At the PET-MAD-S 1.6 (machine-learned potential) level, Nb5C2N3 (space group R-3m, rhombohedral) shows an arithmetic mean of the Voigt and Reuss shear moduli of 97.71 GPa, a Hill-averaged Young's modulus of 260.9 GPa, an elastic stiffness constant C11 of 385.8 GPa, an elastic stiffness constant C12 of 183.0 GPa, an elastic stiffness constant C13 of 219.7 GPa and an elastic stiffness constant C33 of 356.8 GPa.
According to Stillinger-Weber (force field), CdHg7S6Te2 (space group P3m1) has an arithmetic mean of the Voigt and Reuss shear moduli of 20.61 GPa, a Hill-averaged Young's modulus of 55.38 GPa, an elastic stiffness constant C11 of 85.00 GPa, an elastic stiffness constant C12 of 45.39 GPa, an elastic stiffness constant C13 of 43.46 GPa and an elastic stiffness constant C33 of 96.02 GPa.
According to EAM (force field), ZrMoCu6 (space group Pmm2) has an arithmetic mean of the Voigt and Reuss shear moduli of 36.45 GPa and a Hill-averaged Young's modulus of 97.16 GPa.
At the MACE-MPA-0 (machine-learned potential) level, Ba2SrZr3O9 (barium strontium zirconium oxide) (space group Pmm2, orthorhombic) shows an arithmetic mean of the Voigt and Reuss shear moduli of 78.68 GPa, a Hill-averaged Young's modulus of 199.9 GPa, an isotropic Poisson ratio (VRH) of 0.271, a longitudinal wave speed cL in a polycrystal of 6.644 km/s, a polycrystalline transverse sound velocity of 3.726 km/s and a θD from elastic constants of 498.0 K.
At the SevenNet-0 (machine-learned potential) level, the Y-Nb-Pt compound YNbPt2 (space group Amm2, orthorhombic) shows an arithmetic mean of the Voigt and Reuss shear moduli of 31.15 GPa, a Hill-averaged Young's modulus of 86.80 GPa, an isotropic Poisson ratio (VRH) of 0.393, a longitudinal wave speed cL in a polycrystal of 3.827 km/s, a polycrystalline transverse sound velocity of 1.605 km/s and a θD from elastic constants of 200.3 K.
According to MACE-MPA-0+D3(BJ) (machine-learned potential), ZnO (space group F-43m) has an arithmetic mean of the Voigt and Reuss shear moduli of 39.72 GPa, a Hill-averaged Young's modulus of 108.7 GPa, an elastic stiffness constant C11 of 163.4 GPa, an elastic stiffness constant C12 of 125.5 GPa and an elastic stiffness constant C44 of 64.92 GPa. Experimentally, ZnO (P63mc) has a shear modulus of 45.5 GPa (single crystal, 298 K) and a Young's modulus of 125 GPa (polycrystal, 298 K).
According to PET-OMat-S (machine-learned potential), hexagonal NbSi2 has an arithmetic mean of the Voigt and Reuss shear moduli of 122.8 GPa, a Hill-averaged Young's modulus of 297.2 GPa, an elastic stiffness constant C11 of 321.3 GPa, an elastic stiffness constant C12 of 72.82 GPa, an elastic stiffness constant C13 of 93.17 GPa and an elastic stiffness constant C33 of 388.0 GPa. Measurements on NbSi2 (P6422) find a shear modulus of 153.2 GPa (single crystal, resonant ultrasound spectroscopy), a Young's modulus of 362.8 GPa (single crystal, resonant ultrasound spectroscopy), a C11 of 380.2 GPa (single crystal, resonant ultrasound spectroscopy), a C12 of 75.9 GPa (single crystal, resonant ultrasound spectroscopy), a C13 of 88.3 GPa (single crystal, resonant ultrasound spectroscopy) and a C33 of 468 GPa (single crystal, resonant ultrasound spectroscopy).
At the SCAN level, LiF (lithium fluoride) shows an arithmetic mean of the Voigt and Reuss shear moduli of 61.21 GPa, a Hill-averaged Young's modulus of 148.3 GPa, an elastic stiffness constant C11 of 155.8 GPa, an elastic stiffness constant C12 of 50.62 GPa and an elastic stiffness constant C44 of 67.74 GPa. In the lab, LiF (Fm-3m) shows a shear modulus of 48 GPa (cubic, polycrystal, 293 K, isotropic average from single-crystal data), a Young's modulus of 113 GPa (polycrystal, 298 K), a C11 of 113.55 GPa (NaCl structure, single crystal, 298 K, adiabatic, ultrasonic), a C12 of 47.67 GPa (NaCl type, single crystal, 298 K, adiabatic) and a C44 of 63.64 GPa (NaCl type, single crystal, 298 K).